Simulation summary

Crystal & Space group & System & Method & Remark & Result & experiment \\
\hline
MgSiSb$_2$ & P4/mmm & - & DFT-PBE & doubtful & average band velocity magnitude at E$_F$ 9.165 10⁵ m/s & - \\
CsPbI2Br perovskite & P4/mmm & - & HSE06@PBE & - & calculated energy band gap 1.9 eV & - \\
tungsten molybdenum nitride WMo$_2$N$_3$ & P$\bar{3}$m1 & uniaxial strain ∥ [1$\bar{1}$00]: -3% & DFT-PBEsol & - & a-axis length 2.773 Å; cell parameter along the c axis 17.15 Å; crystallographic density D$_x$ 11.91 g/cm^3; average nearest-neighbor distance 2.149 Å; smallest first-neighbour distance of nitrogen 2.141 Å; maximum first-shell N–neighbour separation r$_{max}$ 2.173 Å & - \\
Hf3ZrS8 & C2/m & - & PBE+D3(BJ) & - & volume per atom 22 Å^3/atom & - \\
LiAlO2 & Cmmm & on the lattice of LiGaO2 & mBJ & - & calculated energy band gap 6.0 eV & - \\
ordered HfI$_{1.5}$Br$_{1.5}$ & Pm & - & PBE+D3(BJ) & - & formation energy per atom -1.4 eV atom⁻¹ & - \\
Ga$_2$NP & P3m1 & - & optB88-vdW & - & DOS within ~0.2 eV of E$_F$ 0.090 states/eV per atom & - \\
RuAl$_2$ intermetallic & I4/mmm & - & DFT-PBEsol & - & volume per atom 14 Å^3/atom & - \\
Al$_3$PAsBi & Imm2 & - & DFT-PBEsol & - & volume per atom 25 Å^3/atom & - \\
orthorhombic Ni$_4$B$_3$ & - & ε$_{biax}$ = -3% in the (001) plane & DFT-PBEsol & - & DOS within ~0.4 eV of E$_F$ 0.336 states/eV per atom; ΔE vs. the undeformed cell 21.12 meV atom⁻¹; mean in-plane stress σ$_∥$ (positive = tensile) -13.99 GPa & - \\
ordered Ga$_{0.5}$Al$_{0.5}$N & Pmn2$_1$ & - & DFT-PBE & - & a-axis length 3.172 Å; b 5.495 Å; cell parameter along the c axis 5.137 Å; crystallographic density D$_x$ 4.625 g/cm^3; average nearest-neighbor distance 1.916 Å; shortest interatomic distance involving Ga 1.955 Å & - \\
ordered Ba$_{0.5}$Sr$_{0.5}$Hf$_{0.5}$Ti$_{0.5}$O$_3$ & Pmmm & ε$_{biax}$ = -1% in the (100) plane & DFT-r2SCAN & - & ΔE vs. the undeformed cell 3.319 meV atom⁻¹; mean in-plane stress σ$_∥$ (positive = tensile) -4.092 GPa & - \\
tantalum niobium carbide TaNbC & P3m1 & - & DFT-PBEsol & - & DOS within ~0.4 eV of E$_F$ 0.382 states/eV per atom & - \\
SnBiSbTe$_4$ & R3m & - & rev-vdW-DF2 & - & volume per atom 33 Å^3/atom & - \\
RuMo$_2$Pd intermetallic & P4/mmm & - & AM05 & doubtful: it includes the strain energy of another functional's geometry & formation energy per atom 0.2 eV atom⁻¹ & - \\
lead mercury sulfide PbHgS$_2$ & R3m & - & DFT (LDA) & - & formation energy per atom -0.3 eV atom⁻¹ & - \\
molybdenum cobalt germanide MoCo$_3$Ge$_4$ & R3 & - & DFT-PBEsol & - & formation energy per atom -0.2 eV atom⁻¹ & - \\
lanthanum aluminum silicide LaAlSi & I4$_1$md & - & DFT-r2SCAN & - & crystallographic density D$_x$ 4.682 g/cm^3; average nearest-neighbor distance 2.716 Å; a-axis length 4.334 Å; cell parameter along the c axis 14.65 Å; average of the 3 shortest interatomic distances from the Si site 2.472 Å & a = 4.308, c = 14.662 Å (body-centered tetragonal, LaPtGe-type, powder x-ray diffraction) \\
ordered Mg$_{0.5}$Zn$_{0.5}$S$_{0.75}$Se$_{0.25}$ & Amm2 & ε$_{biax}$ = +2% in the (100) plane & PET-OMat-S+D3(BJ) (machine-learned potential) & - & ΔE vs. the undeformed cell 6.225 meV atom⁻¹; mean in-plane stress σ$_∥$ (positive = tensile) 2.273 GPa & - \\
aluminum vanadium nitride Al$_3$V$_3$N$_8$ & R$\bar{3}$m & - & PET-MAD-S 1.6+D3(BJ) (machine-learned potential) & - & VRH shear modulus G 129.6 GPa; Young's modulus (Voigt–Reuss–Hill average) 326.5 GPa; elastic stiffness constant C$_{11}$ 401.4 GPa; elastic stiffness constant C$_{12}$ 125.1 GPa; elastic stiffness constant C$_{13}$ 143.0 GPa; elastic stiffness constant C$_{33}$ 415.4 GPa & - \\
ordered MoTe$_{0.5}$S$_{1.5}$ & Cm & - & CHGNet 0.3.0+D3(BJ) (machine-learned potential) & - & volume per atom 19 Å^3/atom & - \\
bcc iron & - & - & DFT-PBE & - & a-axis length 2.836 Å; crystallographic density D$_x$ 8.134 g/cm^3; average nearest-neighbor distance 2.456 Å; smallest first-neighbour distance of iron 2.456 Å; maximum first-shell Fe–neighbour separation r$_{max}$ 2.456 Å & a = 2.87 Å (298 K), density 7800 kg/m³ (purified) \\
thallium zinc hafnium sulfide Tl$_2$ZnHfS$_4$ & C2/m & - & MACE-MPA-0 (machine-learned potential) & without LO-TO splitting & ω$_{max}$(Γ) 302 cm-1 & - \\
tin hafnium fluoride Sn$_3$HfF$_{10}$ & Pmmm & at 3 gigapascals & PBE0@PBE & - & calculated min. direct gap 4.138 eV & - \\
gold & I4/mmm & - & PBEsol+SOC & - & DOS within ~0.2 eV of E$_F$ 0.290 states/eV per atom; average band velocity magnitude at E$_F$ 13.38 10⁵ m/s & - \\
ordered Hf$_{0.5}$Zr$_{0.5}$SnSe$_4$ & - & 2D sheet, +1.2% uniaxial strain along the shortest lattice vector & DFT-PBEsol & - & in-plane lateral strain -0.306 % & - \\
HfTiN2 & C2 & - & DFT-PBEsol & - & volume per atom 10 Å^3/atom & - \\
Zn$_2$SbBr & R3m & - & PBE+D3(BJ) & - & frequency of the lowest Γ-point optical mode (negative values denote imaginary frequencies) 25.91 cm-1 & - \\
ZrMoCN & P3m1 & - & PET-MAD-S 1.6 (machine-learned potential) & - & formation energy per atom -0.6 eV atom⁻¹ & - \\
ordered Sn$_{0.5}$Ge$_{0.5}$C$_7$ & P$\bar{4}$m2 & ε$_{biax}$ = +1% in the (001) plane & RPBE+D3 & - & ΔE vs. the undeformed cell 2.910 meV atom⁻¹; mean in-plane stress σ$_∥$ (positive = tensile) 6.277 GPa & - \\
Cs2BiSbO4 & P1 & - & HSE06@PBE & - & calculated energy band gap 3.2 eV & - \\
germanium monoxide & Cmc2$_1$ & - & SevenNet-l3i5 (machine-learned potential) & doubtful: it includes the strain energy of another functional's geometry & formation energy per atom -1.0 eV atom⁻¹ & GeO (phase not stated): formation enthalpy -248.9 kJ/mol (anhydrous black form) \\